| Formula | Space group | Case | experiment | Method | Remark | Result |
|---|---|---|---|---|---|---|
| CuMn2BiSe4 | Cm | -2% [010] uniaxial strain | - | GGA-PBEsol | - | lattice constant a 14.06 Å; lattice constant b 4.037 Å; lattice constant c 6.708 Å; density 6.099 g/cm³; mean distance to the nearest neighbour 2.451 Å; shortest distance from Cu to its first shell of neighbours 2.379 Å |
| Zr2N2O | I4/mmm | at 3 gigapascals | - | DFT-LDA | without LO-TO splitting | highest zone-center phonon frequency 803 cm-1 |
| ordered Zr0.5Hf0.5O2 | Pnc2 | - | - | GGA-PBEsol | - | calculated smallest direct gap 4.435 eV |
| Co3NiSi8 | C2/m | (001)-plane biaxial strain: -0.5% | - | GFN1-xTB (tight binding) | - | volume 13.8 Å³/atom |
| InPGe | P63/mmc | with the lattice vectors of InBGe | - | GGA-PBE | - | density of states within about 0.2 eV of the Fermi level 0.444 states/eV per atom |
| Hf2ZrSiO8 | P-4m2 | - | - | GGA-PBE | - | hole mass (harmonic mean over directions) 1.444 m_e |
| orthorhombic GeS | - | - | band gap 1.59 eV (single crystal, room-temperature absorption) | r2SCAN+rVV10 | - | calculated band gap 1.27 eV |
| K4AgAuP2 | Cm | - | - | GGA-PBE | doubtful | hole mass (harmonic mean over directions) 1.882 m_e |
| cubic SrVO3 | Pm-3m | no spin | - | LAK | - | calculated band gap 0.00 eV |
| CoClBr | - | nanosheet | - | GGA-PBEsol | - | mean in-plane Young's modulus of the sheet 20.76 N/m; largest spin moment on one atom 2.425 μB |
| ScGe2SbSe5 | P3m1 | +3% uniaxial strain along [1-100] | - | rev-vdW-DF2 | - | lattice constant a 4.043 Å; lattice constant c 15.88 Å; density 5.323 g/cm³; mean distance to the nearest neighbour 2.703 Å; shortest distance from Ge to its first shell of neighbours 2.697 Å; longest distance from Ge to its first shell of neighbours 3.011 Å |
| Ga4I7 | R-3m | - | - | r2SCAN meta-GGA | - | formation energy -0.55 eV/atom |
| FeCo2NiB4 | Amm2 | uniaxial [001] strain of +2.4%, laterally clamped | - | GGA-PBEsol | - | mean distance to the nearest neighbour 1.968 Å; shortest distance from Fe to its first shell of neighbours 2.103 Å; longest distance from Fe to its first shell of neighbours 2.113 Å |
| FeCoB2 | P21/m | +2% [100] uniaxial strain | - | DFT-LDA | - | net magnetic moment 0.27 μB/atom |
| MgGeSb2 | Pna21 | (001)-plane biaxial strain: +0.5% | - | r2SCANh | - | calculated band gap 1.18 eV |
| FeCoB | Cm | -0.8% [010] uniaxial strain | - | GGA-PBEsol | - | lattice constant a 7.087 Å; lattice constant b 4.111 Å; lattice constant c 7.003 Å; density 8.176 g/cm³; mean distance to the nearest neighbour 2.092 Å; shortest distance from B to its first shell of neighbours 2.028 Å |
| DyY2O4Cl | P4/mmm | - | - | SevenNet-0 (machine-learned potential) | - | formation energy -3.28 eV/atom |
| NaYAsBr | R3m | ε_biax = +2% in the (0001) plane, all other strains zero | - | DFT-LDA | - | energy relative to the unstrained cell 6.113 meV/atom; mean in-plane stress, positive in tension 1.860 GPa |
| NbWSe4 | P-6m2 | - | - | vdW-DF-cx | - | calculated band gap 0.00 eV |
| BiNbO4 | P-4m2 | - | - | WC | - | hole mass (harmonic mean over directions) 0.636 m_e |
| HfWTe8 | P422 | - | - | GGA-PBEsol | doubtful: it includes the strain energy of another functional's geometry | formation energy -0.25 eV/atom |
| BaMoP2O8 | P-3m1 | - | - | GGA-PBEsol | - | calculated band gap 0.00 eV |
| Y2Mn5Co12 | R-3m | - | - | GGA-PBE | - | volume 12.5 Å³/atom |
| double perovskite LiSr2ReO6 | Fm-3m | - | - | MACE-MPA-0 (machine-learned potential) | - | shear modulus (Hill average) 47.90 GPa; Young's modulus (Hill average) 122.7 GPa; elastic constant C11 136.5 GPa; elastic constant C12 71.71 GPa; elastic constant C44 62.24 GPa; Poisson's ratio (Hill average) 0.281 |
| Rb2TaNbO6 | Pmm2 | - | - | GGA-PBEsol | doubtful | hole mass (harmonic mean over directions) 1.550 m_e |
| 2H-WS2 | P63/mmc | - | band gap 1.35 eV (2H) | LDA (VWN) | - | calculated band gap 0.92 eV |
| Au2CuAl | I-4m2 | - | - | GGA-PBE | - | formation energy -0.25 eV/atom |
| ScVCl6 | P-31m | - | - | r2SCAN meta-GGA | - | density of states within about 0.2 eV of the Fermi level 0.681 states/eV per atom; spin polarisation near the Fermi level 100 %; largest spin moment on one atom 1.708 μB |
| Hf3VC4 | Pm-3m | - | - | SevenNet-0 (machine-learned potential) | - | formation energy -0.72 eV/atom |
| ReB2 | Pmmn | - | - | rSCAN | - | density of states within about 0.2 eV of the Fermi level 0.274 states/eV per atom |
| ordered Cd0.5Zn0.5Cl2 | C2/m | under +3% shear between [010] and [001] | - | PBE+D3(BJ) | - | energy relative to the unstrained cell 1.323 meV/atom; shear stress 0.618 GPa |
| Ta2O5 | Pmm2 | +2% biaxial strain in the (001) plane | unstrained Ta2O5 (phase not stated): band gap 3.9 eV | RPBE | - | calculated band gap 1.80 eV |